formula & symmetry & system & method & remark & result & lab value \\
\hline
geikielite (magnesium titanate) & No. 148 & strontium dopant on a magnesium site, 1/14 substitution & HSE06 & - & unit-cell edge length a 5.078 Å; unit cell dimension c 13.95 Å; mean distance between the dopant and its 6 nearest neighbours 2.380 Å; atomic volume change ΔΩ/Ω$_{0}$ 2.006 % & - \\
B4P2AsSb & R3m & neutral P vacancy (site 2 of 2), 72-atom cell & r2SCAN+D3(BJ)-ATM & - & total spin moment m$_{s}$ of the cell 1.034 μB; largest single-site spin moment (m$_{max}$) 0.215 μB & - \\
RhTaO$_{4}$ & No. 13 & - & r2SCAN & - & average volume per atom 11.0 Å^3/atom & - \\
In$_{2}$HfSiO$_{7}$ & No. 8 & lead dopant on an indium site, 1/6 substitution & r2SCAN+rVV10 & - & total spin moment m$_{s}$ of the cell 1 μB; largest single-site spin moment (m$_{max}$) 0.259 μB & - \\
SrCuSF(100) surface & No. 129 & thickness t = 5.8 Å & HSE06 & - & calculated bandgap 2.05 eV & bulk SrCuSF (P4/nmm): band gap 3.1 eV \\
WPtCu(100) surface & No. 129 & thickness t = 4.1 Å & vdW-DF & - & calculated bandgap 0.00 eV & - \\
Fe$_{2}$Rh$_{2}$Pt$_{5}$(001) surface & No. 69 & thickness t = 11.5 Å & BEEF-vdW & doubtful: it includes the strain energy of another functional's geometry & surface energy per unit area 2.01 J/m2 & - \\
Y$_{2}$ScAu(010) surface & No. 44 & thickness t = 5.1 Å & MS-B86bl & doubtful: it includes the strain energy of another functional's geometry & surface energy per unit area 0.98 J/m2 & - \\